Computed values

## Sc4SbTe3 [Pmm2, #25]
GGA-PBEsol results
Debye temperature derived from elastic moduli: 298.7 K

## Sc4In4Te7Se [R3m]
HSE results
remark: doubtful: the gap is so narrow that the bands may be crossed or inverted
calculated lowest direct band-gap energy E_dir: 0.691 eV

## Al13P2 [R-3m]
r2SCAN-L results
density of states N(E) averaged over approximately EF ± 0.4 eV: 0.358 states/eV per atom

## CuSiSbS [R3m]
LDA results
calculated energy band gap: 0.15 eV

## HgGa2SSe3 [P1, #1]
mBJ results
calculated energy band gap: 2.05 eV

## Pb3Sn2Se5 [I4/mmm], +1% biaxial strain in the (001) plane
r²SCAN results
remark: doubtful: the gap is so narrow that the bands may be crossed or inverted
calculated energy band gap: 0.12 eV

## TiPt2Al5 [I4/mmm, #139]
MACE-MPA-0 (machine-learned potential) results
remark: without LO-TO splitting
top zone-centre optical mode: 317 cm^-1

## TlCuSe [P63/mmc, #194]
r²SCAN results
stiffness matrix element C44: 16.82 GPa
Poisson's ratio (Hill): 0.309
polycrystalline longitudinal sound velocity: 3.070 km s⁻¹
polycrystalline transverse sound velocity: 1.613 km s⁻¹
Debye temperature derived from elastic moduli: 186.5 K

## Fe3Ga2Si4 [Cmcm, #63], in the unit cell of Fe3Al2Si4
SG4 results
density of states N(E) averaged over approximately EF ± 0.4 eV: 0.334 states/eV per atom

## body-centered cubic elemental silver, +2.4% uniaxial deformation along [001]
r²SCAN results
volume per atom: 17.4 Å³ per atom
experimental value: unstrained Ag (Fm-3m): volume = 16.87 Å³/atom (diffraction)

## C10H6Ga2F4N4 [C2/m, #12]
HSE06+D3(BJ) results
electron band mass: 2.95 m_0

## C6H28N6S6Si2 [P-1]
r²SCAN results
bulk elastic modulus: 17 GPa

## AuInGeSe2S2 [C2], +1.6% uniaxial strain along [100]
GLLB-SC results
calculated energy band gap: 1.69 eV

## MoPd8 [I4/mmm, #139], (001) in-plane biaxial strain of -0.75%
r2SCAN-L results
remark: doubtful: the average over energy may be far from the value at the Fermi level itself, and can even change the other way
density of states N(E) averaged over approximately EF ± 0.2 eV: 0.855 states/eV per atom

## ZnBiAsO5 [P-1, #2], in the unit cell of MnBiAsO5
HSE results
calculated energy band gap: 4.68 eV

## Y6AgIn5 [Cmmm, #65]
WC results
remark: doubtful: it includes the strain energy of another functional's geometry
formation enthalpy: -0.52 eV atom⁻¹